DFT results

Compound	Symmetry	Case	experiment	Theory	Remark	Result
FeBi2	I4/mcm	-	-	LDA (VWN)	-	net magnetic moment 0.74 μB per atom
ScFe2In	Fm-3m	-	-	r2SCAN meta-GGA	doubtful	longitudinal speed of sound in a polycrystal 4.253 km/s; transverse speed of sound in a polycrystal 1.685 km/s; elastic Debye temperature 223.6 K
MgSi2O5	Cmcm	-	-	PET-MAD-S 1.6 (machine-learned potential)	-	bulk modulus 187 GPa
CuAuAl2S4	I-4	-	-	HSE06 hybrid DFT	-	calculated smallest direct gap 2.527 eV
Cu2HfAs2	P-3m1	-	-	r²SCAN-L	-	formation energy -0.43 eV per atom
In4AlAs2P3	Imm2	-	-	PET-OMAD-S (machine-learned potential)	-	elastic Debye temperature 283.8 K
CrAl3Ga	R-3m	-	-	HSE06 hybrid DFT	-	volume 17.7 Å³ per atom
BaAgI5Br	P1	-	-	r2SCAN meta-GGA	-	formation energy -1.00 eV per atom
MgTa2O6	P42/mnm	+3% biaxial strain in the (001) plane	unstrained MgTa2O6 (P42/mnm): band gap = 4.28 eV (absorption edge in optical transmission)	HSE06 hybrid DFT	-	calculated band gap 4.30 eV
BaBi2ZrO6	R-3	-	-	DD-RSH-CAM	-	calculated band gap 4.74 eV
Fr2Tl3InCl6	Amm2	-	-	DFT (PBEsol)	doubtful: the cells may differ in a second way, such as a distortion that only some of them made, so their differences needn't come from the stated change	highest zone-centre vibration of the computed cell 156.3 cm⁻¹
SiGe	P-6m2	+2.4% shear, axes [0001] and [11-20]	-	r2SCAN meta-GGA	-	lowest optical phonon at the zone centre (negative if imaginary) 66.81 cm⁻¹